First-principles data

Crystal	Symmetry	Case	experiment	Functional	Remark	Result
tetragonal CuAlSnS4	#91	(110) surface	-	r2SCAN	-	surface energy 0.5 J/m2
tetragonal LaMgPd2Al	#129	-	-	r2SCAN	-	G-modulus 19 GPa; E 54 GPa
orthorhombic lanthanum tantalate	-	-	-	HSE06	-	calculated direct gap Eg^dir 5.02 eV
monoclinic Nb2V2C3	#12	dilute Ir solute	-	r2SCAN	-	solution energy of Ir 1.67 eV; E_sol(Ir) at the solubility limit 2.95 eV; Ir solute misfit volume ΔV 1.4 Å3
cubic In3GaP4	#215	(100) surface	-	RPBE	-	ΔE_H (RPBE) 0.09 eV
orthorhombic NiPtSi2	#26	-	-	r2SCAN	-	volume per atom 13 Å³/atom
triclinic Mg7OsBe8Si16P32	#1	-	-	r2SCANh	the magnetic order is undecided	magnetization M 0.0 μB/atom
trigonal BaSb2O6 (barium antimonate)	#162	-	-	r2SCAN, without spin-orbit coupling, at 300 K	-	electron density-of-states effective mass 0.45 m0; m*_DOS,h 15.45 m0
tetragonal Mg7CdZn8Si16As32	#82	-	-	r2SCANh	-	bandgap calculated with spin–orbit coupling (SOC) 1.87 eV; ρ 4.24 g/cm^3; decomposition energy (negative if stable) 13 meV atom⁻¹
hexagonal Ta5Al3C	#193	-	-	LDA	-	formation energy from the elements -0.4 eV atom⁻¹
trigonal Ge2As2Te5	#164	-	-	a fit to the RPA's screening (on r2SCAN's bands)	-	inverse range of the dielectric screening 1.20 Å⁻¹
trigonal Bi4MgTe7	#164	(10-14) surface	-	RPBE	-	ΔE_H (RPBE) 0.12 eV
rhombohedral Ca7ZnZr8(BO3)16	#148	-	-	PBE0	-	formation energy from the elements -3.0 eV atom⁻¹
Sm2MgSe4	Fd-3m	-	-	r2SCAN+rVV10	-	ρ 5.24 g/cm^3; decomposition energy (negative if stable) 64 meV atom⁻¹
cubic CuTeSe	#198	(201) surface	-	r2SCAN+rVV10	-	surface energy 0.4 J/m2
tetragonal MgV2O4	#88	-	MgV2O4 (tetragonally distorted spinel, I-4m2): ordered moment 0.47 μB (for V, neutron diffraction)	r2SCAN+U	-	largest local moment 1.51 μ_B; magnetisation μ0M 0.00 T; energy of the lowest non-ferromagnetic order relative to the ferromagnetic state -24 meV per magnetic atom